When the (110) surface of CrFeCoZn (F-43m) (4.1 Å film) is calculated with PBEsol, the magnetization M is 1.6 μ_B/atom.
When a 2D slab of α-SnO (1 layer) is calculated with rev-vdW-DF2, the electron affinity is 2.6 eV. As measured, SnO (P4/nmm) has an electron affinity of 3.8 eV (printed film about 4 nm thick, UPS).
We ran PBEsol on the NbAlO₄ (0 1 0) surface (Pbcn, No. 60) (5.6 Å film) and found that its ionization energy is 7.5 eV.
We ran optB88-vdW on a Zr_Ti center in NbTiH₄ (R3̄m, No. 166) (1 in 4) and found that its DOS within ~0.4 eV of E_F is 0.398 states/eV per atom.
When a Ba_La center in Pt₅La (P6/mmm, No. 191) (1 in 6) is calculated with PBE, the DOS within ~0.4 eV of E_F is 0.639 states/eV per atom.
When Sn₃Ge₃P₇N (P6̄, No. 174) is calculated with revPBE (remark: doubtful: it includes the strain energy of another functional's geometry), the enthalpy of mixing ΔH_mix from the P6̄ end members Sn₃Ge₃N₈ and Sn₃Ge₃P₈ is -30.28 meV per atom.
When the B1 BaS (1 1 0) surface (20.2 Å film) is calculated with PET-OMat-S (machine-learned potential), the surface energy σ is 0.6 J m-2.
When Bi substituting for Te in PtSeTe (P3m1) (1 in 9) is calculated with PBE, the energy of substitution is 0.0 eV.
We ran PET-MAD-S 1.6 (machine-learned potential) on the ordered Ga₀.₅Al₀.₅N (112̄0) surface (P3m1, No. 156) (7.9 Å film) and found that its surface energy σ is 2.2 J m-2.
When a 2D slab of ordered GaTe₀.₅S₀.₅ is calculated with LDA, the electron affinity is 4.2 eV.
When S substituting for N (next to 4 Hf and 2 W) in HfWN2 (Pmm2) (1 in 16) is calculated with PBEsol, the DOS within ~0.4 eV of E_F is 0.126 states/eV per atom.
We ran PBE on ScLaGe₂Si₂ (P2, No. 3) and found that its DOS within ~0.4 eV of E_F is 0.460 states/eV per atom.
When InSb is calculated with PET-MAD-S 1.6 (machine-learned potential), the volume is 35 A^3/atom. Measurements on it find a volume of 33.98 Å³/atom (diffraction).
When Ta₂InScO₈ (P2, No. 3) is calculated with MACE-MPA-0+D3(BJ) (machine-learned potential), the volume is 12 A^3/atom.
When Ge3Si3N8 (R3) is calculated with PBE, the a-axis lattice constant is 9.442 Å and the c-axis lattice parameter is 5.795 Å.
When the anti-K2NiF4-type Ca₄P₂O (1 0 0) surface (4.5 Å film) is calculated with r2SCAN, the mean nearest-neighbour (NN) spacing is 2.534 Å, the separation of the film's two opposite outermost atomic planes is 2.492 Å and the minimum atomic pair distance r_min is 2.243 Å.
We ran PBE+D3(BJ) on ZnCuAsBr (R3m, No. 160) and found that its lowest ω_opt(Γ) (< 0 if imaginary) is 41.41 cm-1.
We ran PBE+D3(BJ) on ordered Hf₀.₂₅Ti₀.₇₅S₂ (P3̄m1, No. 164) and found that its DOS within ~0.4 eV of E_F is 0.175 states/eV per atom, its ω_max(Γ) of the simulation cell is 367.3 cm-1 and its enthalpy of mixing ΔH_mix from the P3̄m1 end members HfS₂ and TiS₂ is 16.45 meV per atom.
When the (11-20) surface of Cd5S4Se (R3m) (8.5 Å film) is calculated with PBE, the ionization energy is 5.9 eV.
We ran HSE06@PBE on the ZnAgLaAs₂ (112̄0) surface (P3m1, No. 156) (6.4 Å film) and found that its theoretical min. direct gap is 1.068 eV.
We ran SevenNet-0 (machine-learned potential) on a Vac_Si× center (site 2 of 5) in ordered Ge₀.₃₇₅Si₀.₆₂₅ (Cm, No. 8) (32-atom cell, Ge-rich) and found that its defect formation enthalpy ΔH_f is 2.1 eV.
We ran r2SCAN on a 2D slab of In₂SbI and found that its a-axis lattice constant is 4.603 Å and its geometric thickness (center to center of the outermost atoms) is 5.560 Å.
When the (110) surface of alpha-CsCl (Pm-3m) (11.2 Å film) is calculated with LDA, the ionization energy is 5.7 eV. As measured, CsCl (Pm-3m) has an ionisation energy of 7.71 eV (photoelectric threshold).
When a Snᵢ× center in SnNbS₄ (P2/m, No. 10) (24-atom cell, from the pure elements) is calculated with SevenNet-0 (machine-learned potential) (remark: doubtful: it includes the strain energy of another functional's geometry), the defect formation enthalpy ΔH_f is 0.7 eV.